Task: estimate the HSE06 result for monoclinic Cu3Pt (space group C2/m).
Answer: mean atomic volume 12.9 Å³/atom

Q: What does vdW-DF3-opt1 give for tetragonal Ca2FInO3 (space group P4/nmm)?
A: The electron effective mass m* is 0.38 mₑ.

Task: estimate the LDA result for hexagonal Ni5Re (space group P-62m).
Answer: heat of formation -0.05 eV/atom

Q: What does HISS+SOC give for AgCuAl2Te4 (space group I-4)?
A: The calculated minimum direct band gap is 2.250 eV.

Q: What does GGA-PBEsol give for rhombohedral Hf2IrNi3 (space group R-3m)?
A: The longitudinal acoustic velocity (polycrystalline average) is 4.981 km s⁻¹, the v_t (polycrystal) is 2.668 km s⁻¹ and the θ_D^el is 367.5 K.

Q: What does r²SCAN+SOC give for tetragonal Mo3V5 (space group P4/mmm) (lattice parameters set to Ta5Mo3 values)?
A: The N(E) within ~0.2 eV of E_F is 1.396 states/eV per atom.

Task: estimate the MACE-MPA-0 (machine-learned potential) result for hexagonal CuPd2Zn6 (space group P-62m).
Answer: elastic constant C44 16.58 GPa, ν (Hill average) 0.378, longitudinal acoustic velocity (polycrystalline average) 3.951 km s⁻¹, v_t (polycrystal) 1.748 km s⁻¹ and θ_D^el 240.8 K

Q: What does PET-OMat-S (machine-learned potential) give for HgZnS2 (space group Cm) (remark: without LO-TO splitting)?
A: The highest Γ-point phonon frequency is 303 cm-1.

Task: estimate the LDA result for Zr3S5Se (space group Cm) (remark: doubtful: it includes the strain energy of another functional's geometry).
Answer: heat of formation -1.61 eV/atom

Task: estimate the GGA-PBEsol result for orthorhombic As4BGaIn2 (space group Pmm2).
Answer: bulk modulus 69 GPa

Task: estimate the HSE06 result for rhombohedral AsLaO3 (space group R3m) (remark: doubtful: it includes the strain energy of another functional's geometry).
Answer: heat of formation -2.45 eV/atom

Q: What does PET-OMat-S (machine-learned potential) give for hexagonal Au3Cu2In (space group P-6m2) (lattice parameters set to Au3Ag2In values) (remark: without LO-TO splitting)?
A: The highest Γ-point phonon frequency is 146 cm-1.

Q: What does GGA-PBEsol give for half-Heusler MgNiSb?
A: The EPC constant λ is 0.255 and the electron mean free path λ (300 K) is 13.83 nm.

Q: What does GGA-PBEsol give for tetragonal GaMn3 (+2% uniaxial deformation along [001], cell otherwise fixed)?
A: The N(E) within ~0.2 eV of E_F is 0.835 states/eV per atom, the ⟨v_F⟩ is 2.843 10⁵ m/s, the DOS spin polarization near E_F is -50.69 %, the maximum local spin moment is 2.639 Bohr magnetons, the E_strain is 2.831 meV per atom and the uniaxial stress (tension positive) is 3.957 GPa.
When unstrained GaMn3 (I4/mmm) is measured, the ordered moment is 2 μB (powder, for Mn, neutron diffraction).

Q: What does AK13 give for orthorhombic CdMgO6Zn4 (space group Pmm2)?
A: The calculated band gap is 1.72 eV.

Q: What does r²SCAN give for TiCu3 (space group P4/mmm)?
A: The basal-plane ρλ is 6.438 10⁻¹⁶ Ω m² and the ρλ along the c-axis is 10.37 10⁻¹⁶ Ω m².

Task: estimate the r²SCAN result for CsKPdGe2 (space group P-6m2).
Answer: lowest zone-center optical phonon frequency (negative if imaginary) 22.85 cm-1

Task: estimate the SevenNet-0 (machine-learned potential) result for cubic AlPt2V (space group Fm-3m) (remark: without LO-TO splitting).
Answer: highest Γ-point phonon frequency 156 cm-1

Q: What does PET-OMAD-S (machine-learned potential) give for orthorhombic ordered ScNbSn0.5Ge0.5 (space group Imma) (remark: doubtful: the cell and its end members may not have kept one structure)?
A: The excess enthalpy over a mechanical mixture of P4/nmm ScNbGe and P4/nmm ScNbSn is 22.38 meV per atom.

Q: What does LDA give for 1T-TaSe2 (space group P-3m1) (+2% uniaxial strain along [1-100], other dimensions held)?
A: The N(E) within ~0.2 eV of E_F is 0.496 states/eV per atom, the ⟨v_F⟩ is 5.590 10⁵ m/s, the E_strain is 3.637 meV per atom and the uniaxial stress (tension positive) is 2.953 GPa.

Task: estimate the r²SCAN result for rhombohedral Ge2NiPtSi2 (space group R-3m) (ε_[0001] = +2.4%, uniaxial).
Answer: strain averaged over the two transverse directions -0.988 %

Task: estimate the r²SCANh result for orthorhombic BiF3 (bismuth fluoride) (space group Cmcm).
Answer: calculated minimum direct band gap 6.245 eV

Task: estimate the evGW0@PBEsol result for monoclinic Cd5S4Se2Zn (space group Cm).
Answer: calculated band gap 1.83 eV

Q: What does r²SCAN give for orthorhombic CdInO4Sc (space group Imma)?
A: The low-frequency dielectric constant is 12.7.

Task: estimate the GGA-PBEsol result for tetragonal HfSc3Zn4 (space group P4/mmm).
Answer: bulk modulus 93 GPa

Q: What does r²SCAN give for BaCaMo2O8 (space group I-4) (remark: doubtful)?
A: The m_h* (harmonic average over directions) is 2.553 mₑ.

Q: What does rVV10 give for orthorhombic BrGaS (space group Pmn2_1)?
A: The electron effective mass m* is 0.28 mₑ.

Q: What does MACE-MPA-0 (machine-learned potential) give for cubic OTaTi3 (space group Pm-3m)?
A: The mean atomic volume is 14.4 Å³/atom.

Q: What does r²SCAN give for Pb2SnMgSe4 (space group Pm)?
A: The lowest zone-center optical phonon frequency (negative if imaginary) is 18.80 cm-1, the average high-frequency dielectric constant is 8.024 and the directionally averaged long-wavelength refractive index is 2.833.

Task: estimate the MACE-MPA-0 (machine-learned potential) result for HfTiSi (space group P4/nmm) (+2.4% uniaxial strain along [110]).
Answer: E_strain 7.387 meV per atom and uniaxial stress (tension positive) 5.646 GPa

Q: What does sX-LDA give for cubic H6Na2Pd (space group Fm-3m)?
A: The calculated minimum direct band gap is 3.946 eV.

Q: What does r²SCAN give for rhombohedral NaO6Pb2Sc (space group R3) ((10-10) in-plane biaxial strain of +1%, no out-of-plane cell relaxation)?
A: The lowest zone-center optical phonon frequency (negative if imaginary) is 121.1 cm-1, the average high-frequency dielectric constant is 5.754 and the directionally averaged long-wavelength refractive index is 2.399.